## Ba3SrTa2O9 in #164
PET-OMat-S (machine-learned potential) results
volume: 16 A^3/atom
observed: Ba3SrTa2O9 (P63/mmc): volume = 16.34 Å³/atom (diffraction)

## Pd3In in #71
PET-MAD-S 1.6 (machine-learned potential) results
volume: 16 A^3/atom

## LuMoO4F in #2
optB88-vdW results
volume: 16 A^3/atom

## La6Cd3In in #25
vdW-DF-cx results
volume: 31 A^3/atom